First-principles data

DFT-PBEsol predicts that HfVO4 in Cmmm (-0.8% uniaxial strain along [100]) has a net spin moment of 0.17 μB per atom.
DFT-PBEsol predicts that Mn2PBr in R-3m (on the lattice of Mn2PCl) has a net spin moment of 0.00 μB per atom.
DFT-PBEsol predicts that HfTi4Cr2N7 in R3m has a net spin moment of 0.33 μB per atom.
DFT-PBE predicts that PdMnSbBi in P3m1 (+1.5% biaxial strain in the (0001) plane) has a net spin moment of 0.00 μB per atom.
PW91 gives FeV in Pm-3m, No. 221 a net spin moment of 0.38 μB per atom. When FeV (Pm-3m) is measured, the saturation moment per atom is 0.41 μB (saturation magnetisation).
PBE+D3(BJ) predicts that GdOBr (gadolinium oxybromide) in P4/nmm, No. 129 (biaxially strained by -2% in the (001) plane) has a net spin moment of 2.33 μB per atom.
DFT-PBE predicts that Co7Ir3 in P3m1, No. 156 has a net spin moment of 1.27 μB per atom.
PBE+D3(BJ) predicts that InS2Se2V in P3m1, No. 156 (keeping the BiVS2Se2 lattice) has a net spin moment of 0.14 μB per atom.
DFT (LDA) gives NaMnVF6 in P42nm (-0.5% biaxial strain in the (001) plane) a net spin moment of 0.78 μB per atom.
DFT (r2SCAN) predicts that CoRu3Si4 in Pm, No. 6 (at 8 GPa) has a net spin moment of 0.11 μB per atom.
DFT (r2SCAN) gives Br3CsV in P6_3/mmc, No. 194 (+4.5% biaxial (10-10) strain at constant perpendicular cell length) (remark: not the ground state) a net spin moment of 0.60 μB per atom.
DFT (r2SCAN) gives colquiriite-type CrF6LiSr a net spin moment of 0.33 μB per atom.
AM05 predicts that FePd in Pm-3m, No. 221 (keeping the CoFe lattice) has a net spin moment of 1.58 μB per atom. In the lab, unstrained Fe0.5Pd0.5 (alloy, Fm-3m) shows a saturation moment per atom of 1.586 μB.
hybrid DFT (HSE06) predicts that CdMnSe2 in I4_1/amd, No. 141 has a net spin moment of 0.00 μB per atom.
DFT-PBE gives cubic lanthanum cobalt oxide (remark: doubtful) a net spin moment of 0.29 μB per atom. When LaCoO3 (phase not stated) is measured, the saturation moment per atom is 0.14 μB (epitaxial film under tensile strain).
PBE+U gives CrF7SnTl in Cmcm, No. 63 a net spin moment of 0.00 μB per atom.
DFT-PBE predicts that Ba2Mn2OSb2 in P6_3/mmc, No. 194 (keeping the Ba2Mn2Bi2O lattice) has a net spin moment of 1.38 μB per atom.
DFT-PBE gives PdRu4Si in P-6m2, No. 187 a net spin moment of 0.29 μB per atom.
DFT (LDA) predicts that Se5V2 in P2/m, No. 10 (at 3 GPa) has a net spin moment of 0.10 μB per atom.
PBE+rVV10L predicts that Ni in Fd-3m has a net spin moment of 0.51 μB per atom. Experiment gives Ni (fcc, Fm-3m) a saturation moment per atom of 0.62 μB.
LAK predicts that MnB2VO6 in R-3 has a net spin moment of 0.60 μB per atom.
optB88-vdW gives Heusler TiCo2Mn in Fm-3m a net spin moment of 1.24 μB per atom.
r2SCAN+rVV10 predicts that O4VW in Cmmm, No. 65 has a net spin moment of 0.37 μB per atom.
DFT-PBE gives TiWAl2Co2 in P-4m2 a net spin moment of 0.11 μB per atom.
DFT-PBE gives Co9P5Sr in P6_3/mmc, No. 194 a net spin moment of 0.00 μB per atom.
DFT-PBEsol predicts that CoFe2Pd in P4/mmm, No. 123 (-3.6% uniaxial deformation along [001], cell otherwise fixed) has a net spin moment of 1.88 μB per atom.
DFT (LDA) predicts that As2MnO4 in P4_2/mbc, No. 135 (remark: not the ground state) has a net spin moment of 0.71 μB per atom.
WC predicts that AuMn2NiSb2 in R3m, No. 160 has a net spin moment of 1.49 μB per atom.
AM05 predicts that CoLa2O6Ti in P4/mmm, No. 123 (remark: doubtful) has a net spin moment of 0.05 μB per atom.
DFT-PBEsol gives Co2AgCu in R3m (+2% biaxial strain in the (0001) plane, other dimensions held) a net spin moment of 0.82 μB per atom.
DFT (r2SCAN) predicts that LiMn2Na3O6 in P-31m, No. 162 has a net spin moment of 0.50 μB per atom.
LAK gives FeNi6Pt in P4/mmm, No. 123 a net spin moment of 1.02 μB per atom.